First-principles data

Formula, Space group, Method, Result, experimental value
Ca2Pd2AgAu5, P4/mbm, r2SCAN, intensity reflection coefficient at 450 nm 45 %; intensity reflection coefficient at 550 nm 49 %; intensity reflection coefficient at 633 nm 56 %; intensity reflection coefficient at 650 nm 58 %, -
C10H10Li2O8S2, P21/c, r2SCAN+rVV10, effective hole mass parallel to b 2.1 m0; hole effective mass along [001] 2.7 m0, -
orthorhombic HoAlO3, -, r2SCAN, ratio of bulk modulus to shear modulus 1.69; longitudinal wave velocity 6.99 km s⁻¹; transverse speed of sound 4.02 km s⁻¹; mean sound speed 4.46 km s⁻¹; Debye temperature θD 616 K; minimum lattice thermal conductivity 1.8 W/mK, -
spinel MgCr2O4, -, GW (G0W0 from r2SCAN), theoretical band gap Eg 4.24 eV, MgCr2O4 (Fd-3m): band gap 2.98 eV (nanostructure)